| crystal | symmetry | method | average volume per atom [Å3/atom] | experiment |
|---|---|---|---|---|
| tetragonal RbBaNi$_{4}$As$_{4}$ | #123 | PBE | 21 | - |
| trigonal BaLa$_{2}$Au$_{3}$Ge$_{3}$ | #156 | PBE | 26 | - |
| orthorhombic GeO | #29 | r2SCAN+D4 | 16 | - |
| monoclinic VO(AsO$_{4}$) | #5 | r2SCAN+rVV10 | 11 | VO(AsO4) (P21/c): volume = 11.92 Å³/atom (298 K, diffraction) |
| trigonal PdPbGe$_{7}$As | #156 | r2SCAN+rVV10 | 23 | - |
| tetragonal NaYTiO$_{4}$ | #129 | r2SCAN+rVV10 | 13 | - |
| RbAcTe2 | R-3m | r2SCAN+rVV10 | 43 | - |
| tetragonal ordered Zr$_{0.2}$Ti$_{0.8}$C | #87 | r2SCAN | 11 | - |
| LaPt2Ge2 | P21/c | r2SCAN | 20 | - |
| hexagonal Hf$_{2}$NbN$_{3}$ | #194 | r2SCAN | 11 | - |
| β-WB | #63 | r2SCAN | 10 | WB (I41/amd): volume = 10.27 Å³/atom (diffraction) |
| orthorhombic Th$_{2}$Ru$_{2}$Al | #71 | r2SCAN | 21 | - |
| Ba3Au2Al2 | Immm | r2SCAN | 32 | - |
| BaPt3 | R-3m | r2SCAN | 25 | - |
| tetragonal Tl$_{2}$MoO$_{6}$ | #121 | r2SCAN+U | 14 | - |
| tetragonal PrFeSi | #129 | PBEsol | 19 | - |